Simulation summary

We ran r2SCAN+rVV10 on La3 O1 Zn1 (Cmcm, #63) and found that its G is 26 GPa and its E-modulus is 69 GPa.

We ran optB86b-vdW on gray As and found that its mean atomic volume is 21.9 A^3/atom. As measured, As (R-3m) has a volume of 21.53 Å³/atom (diffraction).

We ran HSE06 hybrid DFT on B2 Bi1 Lu1 O6 (R-3, #148) and found that its formation energy is -2.52 eV atom⁻¹.

We ran r2SCAN meta-GGA on Ba3 C3 Ir1 N3 (P63/m, #176) and found that its total magnetic moment per atom is 0.00 μB per atom.

We ran HSE06 hybrid DFT on Bi4 Cu4 Se9 (Pnma, #62) and found that its theoretical energy band gap is 1.02 eV.

When IrSiTe (Pbca) is calculated with r2SCAN meta-GGA, the ρ_calc is 10.04 g cm⁻³, the energy relative to competing phases is -37 meV per atom and the cohesive energy per atom is 5.24 eV atom⁻¹.

When the (111) surface of NiRhP (P4/nmm) (no spin) is calculated with r2SCAN meta-GGA, the work function Φ is 5.05 eV.

We ran r2SCAN+rVV10 on Cd1 Sn1 Te4 Tl2 (I-42m, #121) and found that its theoretical energy band gap is 0.53 eV.